Compound & Symmetry & Case & Method & Remark & Calculated band gap E$_g$ [eV] & lab value \\
\hline
CaCdBr4 & P2/m & - & LDA & - & 2.72 & - \\
CdNiO2 & R-3m & on the lattice of MgNiO2 & PBEsol & - & 0.00 & - \\
3C-silicon carbide & F-43m, #216 & -2.4% uniaxial strain along [001] & HSE06@PBE & - & 1.92 & unstrained SiC (β (cubic, diamond-type), F-43m): band gap = 2.2 eV \\
tetragonal PbTiO3 & P4mm & +1.5% uniaxial strain along [110] & PBEsol & - & 1.63 & - \\
ordered GaTe0.25Se0.25S0.5 & P3m1 & - & PBE+D3(BJ) & - & 0.41 & - \\
WMoSSe$_3$ & Cm, #8 & +5.4% shear strain between [010] and [100] & r²SCAN+rVV10 & doubtful: the k-points may have missed a band edge, or a crossing of bands & 0.84 & - \\
Sc4YAl2N7 & R3m & at 16 GPa & PBEsol & - & 0.00 & - \\
wurtzite aluminum nitride & - & +1% uniaxial strain along [1-100], other dimensions held & LDA & - & 4.09 & unstrained AlN (P63mc): band gap = 6.0 eV (direct) \\
CuIn$_5$Se$_8$ & F-43m, #216 & - & optB88-vdW & - & 0.00 & CuIn5Se8 (phase not stated): optical gap = 1.32 eV (ordered vacancy compound) \\
Sr$_2$MgReO$_6$ & Fm-3m, #225 & +6.75% shear strain between [001] and [110] & PBE & - & 0.00 & - \\
CdZn3Se4 & Amm2 & - & PW91 & - & 0.95 & CdZn3Se4 (alloy, F-43m): band gap = 2.46 eV (film, 15 K, photoluminescence) \\
AlB$_3$N$_4$ & Imm2, #44 & at 4 GPa & PBE+D4 & - & 1.83 & - \\
RbGaH$_4$ & I-4m2, #119 & - & HSE06@PBE & - & 4.94 & - \\
HfNbNi$_2$ & P4/mmm, #123 & at 9 GPa & PBEsol & - & 0.00 & - \\
In2AlGaO6 & Cm & +0.75% biaxial strain in the (001) plane & PBE & - & 1.95 & - \\
Cu$_4$TiS$_4$ & I-42m, #121 & -4.5% biaxial strain in the (001) plane, other dimensions held & PBEsol & - & 1.38 & - \\